Calculated properties

MACE-MPA-0 (machine-learned potential) predicts that MgSrO$_4$ (P2$_1$/c, monoclinic) has a volume of 12.5 Å³/atom.
PBE+D3(BJ) predicts that Sn$_2$ZrS$_6$ (C2/m, monoclinic) has a volume of 22.4 Å³/atom.
r2SCAN gives Cs$_6$OBrCl$_3$ (R$\bar{3}$c, rhombohedral) a volume of 40.0 Å³/atom.
Experimentally, AgInSe2 (I-42d) has a volume of 27.00 Å³/atom (diffraction). r2SCAN+rVV10 gives chalcopyrite AgInSe2 (I-42d) a volume of 27.6 Å³/atom.
LDA gives AlIn$_2$N$_2$As (Cm, monoclinic) a volume of 17.1 Å³/atom.
Measurements on Al2ZnO4 (Fd-3m) find a volume of 9.44 Å³/atom (diffraction). rigid-ion Morse (force field) predicts that gahnite (Al$_2$ZnO$_4$) has a volume of 9.3 Å³/atom.
PBE predicts that BiRu$_3$Hf$_3$AsP (P$\bar{6}$, hexagonal) has a volume of 17.4 Å³/atom.
PBEsol gives ZnMg$_2$Cd$_3$S$_4$Se$_2$ (P3m1, trigonal) a volume of 24.3 Å³/atom.
PBE gives NiRu$_2$Si$_6$ (Immm, orthorhombic) a volume of 14.4 Å³/atom.
Measurements on Au (Fm-3m) find a volume of 16.96 Å³/atom (diffraction). r2SCAN gives face-centered cubic Au a volume of 17.6 Å³/atom.
PBE+D3(BJ) predicts that HfS3 (P21/m) has a volume of 19.9 Å³/atom.
PBEsol gives ordered Mg$_{0.5}$Cd$_{0.5}$In$_{0.5}$Ga$_{1.5}$O$_4$ (R3m, rhombohedral) a volume of 11.6 Å³/atom.